Relaxed structures from a DFT study of Cu on La's site in La2O3 (P-3m1)

They can include metastable forms and reference structures, such as a clean host or a free molecule. Learned potentials proposed many of the starting structures, and made any amorphous part.

A periodic cell (CuLa23O36, charge +4), relaxed in HSE06 with forces of up to 0.20 eV/Å left:
60
Lattice="7.8705 0 -6.1266 -3.9353 6.8161 -6.1266 3.9353 6.8161 6.1266" pbc="T T T"
O 3.93 9.04 -8.677
O 1.852 5.837 -8.463
O 5.851 5.63 -8.287
La 3.755 4.674 -7.742
La 5.837 7.874 -7.624
La 1.958 7.972 -7.465
O 5.676 3.459 -6.23
O 3.863 6.921 -6.237
O 2.05 10.101 -6.228
O 7.747 6.762 -6.086
O 0.101 6.87 -6.095
O 5.723 10.239 -6.119
O 2.047 3.495 -6.028
O 7.173 0.818 -5.283
La 3.756 2.376 -4.655
La 5.715 12.352 -4.7
La -1.963 5.607 -4.55
La 5.951 5.733 -4.578
La 7.817 9.11 -4.626
La 1.953 5.65 -4.498
La 0.021 9.019 -4.539
La 3.883 9.084 -4.51
Cu 8.687 2.655 -4.19
O 7.877 4.309 -4.126
O -2.063 7.972 -4.002
O 7.78 11.405 -4.021
O -0.024 4.55 -3.877
O 3.995 4.633 -3.903
O 5.861 7.964 -3.913
O 3.795 11.358 -3.896
O 1.971 7.896 -3.825
O 3.985 2.266 -2.241
O 9.798 5.653 -2.18
O 7.823 9.176 -2.181
O -0.071 2.243 -2.125
O 6.037 5.715 -2.147
O -0.047 9.024 -2.112
O 1.855 12.597 -2.055
O 1.981 5.558 -1.98
O 3.911 9.127 -2.043
La 7.875 4.394 -1.588
La 9.702 7.965 -1.605
La -0.03 11.253 -1.558
La 1.973 1.23 -1.497
La 4.091 4.58 -1.534
La 5.864 8.004 -1.5
La 3.842 11.435 -1.484
La -0.046 4.515 -1.434
La 1.962 7.893 -1.441
O 3.98 6.759 0.037
O 11.722 6.801 0.039
O 1.925 10.316 0.056
O 8.04 7.035 0.226
O 1.801 3.181 0.405
La 1.997 5.657 1.504
La 5.834 5.77 1.577
La 3.861 9.11 1.554
O 1.891 7.934 2.112
O 3.958 4.496 2.18
O 5.843 8.026 2.204

A periodic cell (CuLa23O36, charge +3, net moment 1 μB), relaxed in HSE06 with forces of up to 0.16 eV/Å left:
60
Lattice="7.8705 0 -6.1266 -3.9353 6.8161 -6.1266 3.9353 6.8161 6.1266" pbc="T T T"
O 3.953 9.072 -8.683
O 1.855 5.84 -8.485
O 5.869 5.685 -8.336
La 3.846 4.606 -7.703
La 5.835 7.887 -7.635
La 1.984 7.954 -7.487
O 5.5 3.564 -6.256
O 3.865 6.947 -6.243
O 2.03 10.065 -6.187
O 7.731 6.773 -6.082
O 0.126 6.877 -6.086
O 5.726 10.214 -6.112
O 7.826 13.615 -6.089
O 2.028 3.516 -6.023
O 7.194 0.815 -5.293
La 3.828 2.438 -4.712
La 5.749 12.34 -4.69
La -1.955 5.622 -4.561
La 5.928 5.621 -4.611
La 7.784 9.061 -4.633
La 1.914 5.648 -4.472
La 0.044 9.037 -4.536
La 3.881 9.056 -4.527
Cu 8.722 2.691 -4.178
O 7.951 4.357 -4.08
O 7.814 11.374 -4.058
O -2.046 7.999 -4.014
O -0.045 4.535 -3.864
O 3.941 4.656 -3.855
O 5.828 7.893 -3.941
O 3.814 11.344 -3.91
O 1.962 7.89 -3.799
O 4.014 2.272 -2.249
O 7.75 9.112 -2.249
O -0.053 2.247 -2.104
O 6.021 5.66 -2.133
O 9.828 5.694 -2.131
O -0.034 9.046 -2.104
O 3.915 9.109 -2.06
O 1.897 12.614 -2.064
O 1.943 5.551 -1.939
La 7.903 4.419 -1.57
La 9.682 8.062 -1.55
La 2.001 1.245 -1.525
La 4.057 4.568 -1.511
La 5.844 7.953 -1.534
La 0.006 11.275 -1.548
La 3.885 11.421 -1.491
La -0.12 4.498 -1.383
La 1.957 7.888 -1.425
O 3.985 6.76 0.045
O 1.965 10.323 0.005
O 8.033 7.02 0.212
O 1.823 3.21 0.428
La 2.031 5.691 1.539
La 5.873 5.795 1.578
La 3.881 9.113 1.562
O 1.9 7.964 2.127
O 3.987 4.519 2.198
O 5.869 8.042 2.194

A periodic cell (CuLa23O36, charge +2), relaxed in HSE06 with forces of up to 0.12 eV/Å left:
60
Lattice="7.8705 0 -6.1266 -3.9353 6.8161 -6.1266 3.9353 6.8161 6.1266" pbc="T T T"
O 3.937 9.061 -8.673
O 1.872 5.842 -8.475
O 5.839 5.717 -8.338
La 3.854 4.578 -7.69
La 5.844 7.917 -7.621
La 1.976 7.952 -7.483
O 5.494 3.645 -6.199
O 3.863 6.967 -6.209
O 2.027 10.072 -6.182
O 7.726 6.786 -6.076
O 0.139 6.883 -6.084
O 5.728 10.201 -6.143
O 2.033 3.521 -6.005
O 7.063 0.738 -5.414
La 3.809 2.429 -4.693
La 5.819 12.374 -4.706
La 5.904 5.615 -4.619
La -2.042 5.665 -4.582
La 7.821 9.028 -4.583
La 1.895 5.665 -4.471
La 0.049 9.056 -4.531
La 3.907 9.066 -4.517
Cu 8.684 2.664 -4.201
O 7.914 4.341 -4.096
O -2.034 8.011 -4.013
O 7.811 11.319 -4.01
O -0.078 4.577 -3.882
O 5.847 7.901 -3.918
O 3.844 11.346 -3.918
O 3.907 4.644 -3.841
O 1.975 7.907 -3.794
O 3.992 2.261 -2.238
O 5.989 5.638 -2.151
O 9.774 5.657 -2.178
O 7.81 9.068 -2.186
O -0.05 2.3 -2.117
O -0.032 9.051 -2.115
O 3.938 9.117 -2.051
O 1.937 12.598 -2.103
O 1.919 5.574 -1.941
La 7.882 4.419 -1.574
La 1.943 1.22 -1.487
La 4.028 4.569 -1.501
La 5.878 7.926 -1.516
La 0.002 11.314 -1.542
La 3.895 11.425 -1.51
La -0.149 4.536 -1.397
La 1.969 7.924 -1.421
La 9.788 7.982 -1.443
O -0.041 13.45 -0.123
O 3.992 6.755 0.002
O 1.949 10.302 -0.001
O 7.905 6.964 0.204
O 1.822 3.199 0.402
La 2.005 5.681 1.536
La 5.907 5.798 1.562
La 3.876 9.147 1.566
O 1.947 7.943 2.116
O 3.978 4.537 2.18
O 5.847 8.051 2.208

A periodic cell (CuLa23O36, charge +4), relaxed in DD-RSH-CAM with forces of up to 0.14 eV/Å left:
60
Lattice="7.8705 0 -6.1266 -3.9353 6.8161 -6.1266 3.9353 6.8161 6.1266" pbc="T T T"
O 1.845 5.837 -8.478
O 3.876 9.017 -8.471
O 5.848 5.665 -8.322
La 3.756 4.701 -7.77
La 5.826 7.894 -7.629
La 1.965 7.965 -7.44
O 5.693 3.475 -6.227
O 3.855 6.87 -6.211
O 1.979 10.118 -6.177
O 7.824 0.02 -6.079
O 0.081 6.824 -6.089
O 7.763 6.756 -6.091
O 5.753 10.251 -6.103
O 2.048 3.495 -6.028
O 7.219 0.837 -5.28
La 3.748 2.367 -4.668
La 5.705 12.361 -4.712
La -1.938 5.644 -4.581
La 5.967 5.742 -4.564
La 7.818 9.139 -4.621
La 1.974 5.627 -4.508
La 0.078 8.995 -4.515
La 3.896 9.08 -4.505
Cu 8.533 2.609 -4.134
O 7.875 4.394 -4.061
O -2.004 8.017 -4.057
O 7.786 11.434 -4.046
O -0.024 4.553 -3.881
O 4.008 4.618 -3.9
O 5.871 7.978 -3.909
O 3.79 11.354 -3.923
O 1.999 7.865 -3.812
O 3.995 2.237 -2.276
O 9.801 5.677 -2.153
O 7.828 9.203 -2.182
O -0.056 2.251 -2.132
O 6.02 5.727 -2.117
O -0.029 9.017 -2.102
O 3.917 9.124 -2.056
O 1.84 12.561 -2.095
O 1.98 5.516 -1.959
La 1.995 1.187 -1.576
La 7.865 4.403 -1.575
La 9.699 7.981 -1.59
La -0.045 11.244 -1.559
La -0.085 4.545 -1.495
La 4.099 4.557 -1.549
La 5.87 8.015 -1.508
La 3.837 11.429 -1.506
La 1.973 7.869 -1.426
O 3.956 6.77 0.032
O 1.942 10.317 0.051
O 8.084 7.071 0.217
O 1.876 3.097 0.287
La 1.953 5.704 1.556
La 5.788 5.722 1.558
La 3.856 9.11 1.551
O 1.886 7.947 2.132
O 3.903 4.483 2.181
O 5.835 7.993 2.168

A periodic cell (CuLa23O36, charge +3, net moment 1 μB), relaxed in DD-RSH-CAM with forces of up to 0.13 eV/Å left:
60
Lattice="7.8705 0 -6.1266 -3.9353 6.8161 -6.1266 3.9353 6.8161 6.1266" pbc="T T T"
O 3.927 6.824 -12.212
O 1.853 5.834 -8.492
O 3.89 9.048 -8.487
O 5.86 5.728 -8.368
La 3.85 4.623 -7.727
La 5.828 7.917 -7.63
La 1.984 7.946 -7.466
O 5.526 3.582 -6.285
O 3.862 6.913 -6.217
O 0.125 6.824 -6.072
O 7.742 6.787 -6.09
O 1.959 10.077 -6.137
O 5.754 10.224 -6.094
O 2.034 3.516 -6.018
O 7.233 0.818 -5.299
La 3.821 2.432 -4.726
La 5.742 12.346 -4.693
La -1.939 5.649 -4.592
La 5.948 5.64 -4.606
La 7.778 9.091 -4.63
La 1.936 5.621 -4.485
La 0.103 9.014 -4.513
La 3.889 9.044 -4.519
Cu 8.559 2.642 -4.145
O -1.988 8.035 -4.084
O 7.82 11.397 -4.075
O 7.94 4.448 -4.018
O -0.048 4.548 -3.859
O 3.958 4.644 -3.854
O 5.837 7.909 -3.931
O 3.81 11.336 -3.936
O 1.988 7.848 -3.779
O 4.019 2.251 -2.287
O 7.751 9.133 -2.247
O -0.034 2.258 -2.12
O 6.007 5.675 -2.098
O 9.84 5.717 -2.105
O -0.021 9.042 -2.098
O 3.921 9.107 -2.068
O 1.886 12.58 -2.104
O 1.941 5.504 -1.903
La 2.02 1.205 -1.595
La 7.896 4.434 -1.566
La 4.071 4.55 -1.525
La 5.847 7.963 -1.534
La 9.685 8.085 -1.54
La 0 11.266 -1.548
La 3.882 11.412 -1.514
La -0.169 4.529 -1.436
La 1.963 7.869 -1.411
O 3.957 6.778 0.047
O 1.981 10.328 0.003
O 8.082 7.055 0.212
O 1.881 3.071 0.319
La 1.985 5.745 1.601
La 5.838 5.75 1.559
La 3.883 9.126 1.556
O 1.899 7.987 2.142
O 3.931 4.513 2.193
O 5.862 8.014 2.157

A periodic cell (CuLa23O36, charge +2), relaxed in DD-RSH-CAM with forces of up to 0.21 eV/Å left:
60
Lattice="7.8705 0 -6.1266 -3.9353 6.8161 -6.1266 3.9353 6.8161 6.1266" pbc="T T T"
O 3.966 9.074 -8.677
O 1.87 5.836 -8.471
O 5.836 5.717 -8.336
La 3.851 4.572 -7.697
La 5.837 7.917 -7.614
La 1.968 7.958 -7.482
O 5.481 3.66 -6.186
O 3.851 6.989 -6.222
O 2.043 10.07 -6.204
O 7.727 6.767 -6.074
O 0.141 6.91 -6.084
O 5.726 10.217 -6.127
O 2.039 3.528 -5.997
O 7.054 0.709 -5.43
La 3.79 2.446 -4.699
La 5.816 12.357 -4.7
La 5.922 5.604 -4.61
La -2.054 5.672 -4.572
La 7.821 9.024 -4.578
La 1.888 5.673 -4.472
La 0.047 9.048 -4.528
La 3.904 9.063 -4.524
Cu 8.703 2.669 -4.18
O 7.938 4.322 -4.084
O -2.039 8.026 -3.993
O 7.816 11.315 -4.004
O -0.087 4.584 -3.885
O 5.848 7.897 -3.922
O 3.837 11.341 -3.914
O 3.905 4.66 -3.846
O 1.976 7.909 -3.787
O 3.978 2.274 -2.245
O 5.996 5.633 -2.162
O 9.783 5.656 -2.181
O 7.813 9.062 -2.185
O -0.056 2.303 -2.117
O -0.033 9.049 -2.113
O 3.942 9.111 -2.052
O 1.945 12.608 -2.104
O 1.915 5.575 -1.954
La 7.886 4.412 -1.572
La 1.946 1.226 -1.5
La 4.031 4.579 -1.518
La 5.88 7.918 -1.528
La 0.018 11.315 -1.548
La 3.895 11.42 -1.52
La -0.147 4.543 -1.414
La 1.968 7.926 -1.425
La 9.785 7.97 -1.448
O -0.037 13.429 -0.119
O 4 6.735 -0.008
O 1.946 10.304 -0.01
O 7.895 6.962 0.205
O 1.81 3.19 0.447
La 2.012 5.676 1.54
La 5.908 5.804 1.57
La 3.868 9.154 1.571
O 1.948 7.941 2.114
O 3.982 4.53 2.181
O 5.833 8.055 2.209

A periodic cell (CuLa23O36, charge +2), relaxed in DD-RSH-CAM with forces of up to 0.15 eV/Å left:
60
Lattice="7.8705 0 -6.1266 -3.9353 6.8161 -6.1266 3.9353 6.8161 6.1266" pbc="T T T"
O 1.877 5.833 -8.483
O 3.871 9.034 -8.494
O 5.825 5.763 -8.371
La 3.857 4.592 -7.705
La 5.829 7.953 -7.626
La 1.973 7.946 -7.464
O 5.523 3.66 -6.226
O 3.858 6.943 -6.179
O 0.139 6.845 -6.074
O 7.732 6.799 -6.088
O 1.967 10.088 -6.14
O 5.758 10.209 -6.118
O 2.037 3.525 -5.993
O 7.096 0.75 -5.411
La 3.8 2.428 -4.704
La 5.816 12.371 -4.71
La 5.922 5.63 -4.611
La -2.03 5.706 -4.613
La 7.818 9.052 -4.581
La 1.912 5.647 -4.486
La 0.11 9.04 -4.508
La 3.914 9.054 -4.512
Cu 8.476 2.586 -4.193
O -1.978 8.058 -4.086
O 7.908 4.421 -4.045
O 7.822 11.338 -4.022
O -0.086 4.59 -3.881
O 5.858 7.915 -3.906
O 3.844 11.337 -3.938
O 3.921 4.638 -3.842
O 1.998 7.872 -3.769
O 3.993 2.244 -2.274
O 7.817 9.086 -2.182
O -0.038 2.317 -2.131
O 5.982 5.651 -2.123
O 9.788 5.68 -2.141
O -0.019 9.052 -2.108
O 3.947 9.111 -2.055
O 1.933 12.567 -2.136
O 1.92 5.523 -1.911
La 1.96 1.183 -1.563
La 7.877 4.421 -1.577
La -0.194 4.574 -1.458
La 4.047 4.555 -1.518
La 5.885 7.933 -1.512
La 0.004 11.31 -1.542
La 3.903 11.414 -1.53
La 1.974 7.902 -1.404
La 9.797 8.004 -1.437
O 0.003 13.49 -0.113
O 3.976 6.758 -0.007
O 1.966 10.299 -0.011
O 7.929 6.989 0.214
O 1.868 3.054 0.317
La 5.887 5.766 1.542
La 1.969 5.717 1.598
La 3.873 9.158 1.561
O 1.947 7.954 2.133
O 3.934 4.533 2.179
O 5.834 8.029 2.177

A periodic cell (CuLa23O36), relaxed in DD-RSH-CAM with forces of up to 0.18 eV/Å left:
60
Lattice="7.8705 0 -6.1266 -3.9353 6.8161 -6.1266 3.9353 6.8161 6.1266" pbc="T T T"
O 4.077 9.177 -8.622
O 5.91 5.753 -8.387
O 1.946 5.742 -8.268
La 2.021 8.031 -7.788
La 3.944 4.573 -7.662
La 5.905 7.973 -7.646
O 5.667 3.695 -6.278
O 4.019 6.981 -6.235
O 5.849 10.14 -6.225
O 2.139 10.16 -6.219
O 1.921 3.45 -6.086
O 7.848 6.797 -6.081
O -0.065 6.787 -6.008
La 3.912 2.333 -4.571
La 1.884 5.647 -4.572
La 5.94 5.639 -4.634
La -2.025 5.7 -4.637
La 0.059 9.042 -4.637
La 3.966 9.061 -4.617
La 7.887 9.073 -4.585
La 5.926 12.564 -4.591
Cu 8.725 2.774 -4.146
O -2.077 8.088 -4.059
O 7.943 4.406 -4.033
O 7.851 11.341 -3.951
O 3.984 11.355 -3.97
O 5.677 1.099 -3.943
O -0.045 4.529 -3.916
O 3.923 4.611 -3.916
O 1.999 7.894 -3.938
O 5.925 7.928 -3.942
O 5.96 5.658 -2.214
O 9.838 5.685 -2.249
O 0.029 9.021 -2.247
O 3.946 9.077 -2.162
O 7.882 9.068 -2.168
O 2.014 12.498 -2.205
O -0.011 2.269 -2.119
O 1.94 5.602 -2.059
O 3.856 2.339 -2.013
La 0.021 11.349 -1.558
La -0.119 4.526 -1.454
La 7.922 4.543 -1.501
La 4.017 4.621 -1.543
La 1.982 7.935 -1.523
La 5.932 7.947 -1.536
La 9.848 7.936 -1.473
La 3.961 11.351 -1.535
La 1.891 1.08 -1.44
O 0.002 13.312 -0.182
O 7.86 6.779 -0.067
O 3.965 6.799 -0.026
O 1.944 10.204 -0.006
O 1.736 3.28 0.436
La 2.023 5.71 1.504
La 5.974 5.71 1.532
La 3.94 9.106 1.545
O 4.001 4.528 2.073
O 1.989 7.961 2.191
O 5.904 7.969 2.203

A periodic cell (CuLa23O36), relaxed in DD-RSH-CAM with forces of up to 0.11 eV/Å left:
60
Lattice="7.8705 0 -6.1266 -3.9353 6.8161 -6.1266 3.9353 6.8161 6.1266" pbc="T T T"
O 5.902 5.8 -8.421
O 4.012 9.158 -8.411
O 1.951 5.734 -8.292
La 2.025 8.012 -7.768
La 3.953 4.593 -7.665
La 5.903 7.998 -7.635
O 5.71 3.721 -6.304
O 4.025 6.932 -6.208
O 5.925 10.15 -6.21
O 1.917 3.458 -6.086
O 7.856 6.818 -6.091
O 2.056 10.2 -6.145
O -0.042 6.756 -6.043
La -2.019 5.722 -4.676
La 3.929 2.305 -4.564
La 1.906 5.616 -4.579
La 5.941 5.652 -4.626
La 0.117 9.028 -4.631
La 3.974 9.055 -4.61
La 7.884 9.1 -4.585
La 5.938 12.565 -4.602
O -2.044 8.118 -4.162
Cu 8.537 2.727 -4.111
O 5.746 1.121 -3.963
O 7.919 4.51 -3.996
O 3.989 11.35 -3.997
O -0.05 4.535 -3.924
O 3.933 4.585 -3.909
O 2.026 7.864 -3.933
O 5.93 7.945 -3.934
O 7.863 11.354 -3.948
O 0.037 9.01 -2.258
O 5.944 5.674 -2.176
O 9.832 5.705 -2.215
O 3.946 9.082 -2.171
O 7.885 9.085 -2.152
O 2.003 12.459 -2.235
O -0.005 2.276 -2.131
O 3.871 2.317 -2.045
O 1.94 5.566 -2.026
La 0.006 11.333 -1.557
La 1.903 1.055 -1.483
La -0.165 4.555 -1.509
La 4.026 4.601 -1.54
La 7.909 4.565 -1.49
La 1.988 7.922 -1.509
La 5.931 7.961 -1.526
La 9.851 7.956 -1.46
La 3.965 11.353 -1.55
O 0.038 13.304 -0.187
O 3.946 6.83 -0.018
O 7.869 6.803 -0.046
O 1.942 10.186 -0.011
O 1.799 3.137 0.301
La 5.95 5.68 1.514
La 1.982 5.758 1.548
La 3.945 9.106 1.537
O 3.938 4.523 2.063
O 1.988 7.968 2.208
O 5.906 7.954 2.189
